First-principles data

- cubic Ga4SbAs3 [P-43m, No. 215]: PBEsol+D3(BJ) formation energy -0.19 eV per atom
- orthorhombic TaNb3O8 [Cmmm, No. 65], uniaxially strained by -0.5% along [001]: GGA-PBE calculated band gap 0.00 eV
- cubic GeOSe [P2_13, No. 198], with the lattice vectors of ZrOSe: GGA-PBEsol lowest optical phonon at the zone centre (negative if imaginary) -90.04 cm⁻¹
- rhombohedral NiHfO3 [R3c, No. 161], with the lattice vectors of NiTiO3: r²SCAN calculated smallest direct gap 2.841 eV
- beta-tetraphosphorus pentasulfide, at 1 GPa: rev-vdW-DF2 volume 21.3 Å³ per atom [measured: P4S5 (P21/m) at ambient pressure: volume = 23.20 Å³/atom (diffraction)]
- rhombohedral lithium metaphosphate [R3m, No. 160]: PBE+D3(BJ) mean electron effective mass 0.72 electron masses
- trigonal Ge2As2Te5 [P-3m1, No. 164], uniaxially strained by +1% along [11-20]: rev-vdW-DF2 (remark: doubtful: the gap is so narrow that the bands may be inverted) mean electron effective mass 0.06 electron masses
- trigonal HfTaSe4 [P-3m1, No. 164], under +3.6% shear between [11-20] and [0001]: rev-vdW-DF2 density of states within about 0.2 eV of the Fermi level 0.398 states/eV per atom, energy relative to the unstrained cell 1.517 meV/atom, shear stress 0.577 GPa
- orthorhombic Ag3CuIn4 [Pmm2, No. 25], +1.5% biaxial strain parallel to (001): LAK calculated band gap 0.00 eV
- trigonal MnRu2CoGe2 [P3m1, No. 156], with the lattice vectors of MnFe2CoGe2: GGA-PBEsol net magnetic moment 0.67 μB per atom
- tetragonal NaBiSe2 [P4/mmm, No. 123]: GGA-PBE energy relative to the R-3m order 112.5 meV/atom
- NbAl5 [P6322], -1.6% uniaxial strain along [0001]: GGA-PBE volume 16.3 Å³ per atom